Simulation summary

According to HSE06, a Vac(Sb)⁰ center (site 2 of 4) in monoclinic ordered InAs0.2Sb0.8 (space group No. 8) (30-atom supercell) has a computed widest gap near the Fermi level of 0.333 eV and a computed gap between filled and empty levels of 0.000 eV.
According to r2SCAN, an As(Te) center (site 2 of 2) in orthorhombic ordered ZnSe0.5Te0.5 (space group No. 25) (dopant: As, 8.33%) has a computed widest gap near the Fermi level of 1.146 eV and a computed gap between filled and empty levels of 0.000 eV. As measured, undoped ZnSe0.5Te0.5 (alloy, F-43m) has a band gap of 2.12 eV.
According to DD-r2SCANH, a Ga(In)⁰ center (site 4 of 5) in trigonal In5GaTeSe5 (space group No. 156) (36-atom supercell) has a computed widest gap near the Fermi level of 1.112 eV and a computed gap between filled and empty levels of 1.112 eV.
According to r2SCAN, Mn substituting for Zn in Cd3ZnS3Se (space group Amm2) (1 in 4) has a computed widest gap near the Fermi level of 1.299 eV and a computed gap between filled and empty levels of 1.299 eV.
At the PBEsol level, a S(O) center in rhombohedral AcOH (space group No. 166) (site fraction 1/8) shows a computed widest gap near the Fermi level of 2.687 eV and a computed gap between filled and empty levels of 2.687 eV.
According to HSE06, a N(i)⁰ center in cubic AlB3N4 (space group No. 215) (32-atom supercell) has a computed widest gap near the Fermi level of 1.900 eV, a computed gap between filled and empty levels of 1.292 eV, a net spin moment of the cell of 1 μB and a largest spin moment on one atom of 0.353 μB.
According to HSE06, a N(O) center (site 2 of 5) in rhombohedral ordered Mg0.2Zn0.8O (space group No. 160) (site fraction 1/20) has a computed widest gap near the Fermi level of 2.160 eV and a computed gap between filled and empty levels of 0.000 eV. In experiments on Mg0.2Zn0.8O (wurtzite, P63mc), the band gap is 3.58 eV (film, 300 K, UV-Vis transmittance and reflectance).
According to PBEsol, a Ge(B) center in hexagonal lithium borocarbide (space group No. 194) (site fraction 1/18) has a computed widest gap near the Fermi level of 0.772 eV and a computed gap between filled and empty levels of 0.000 eV.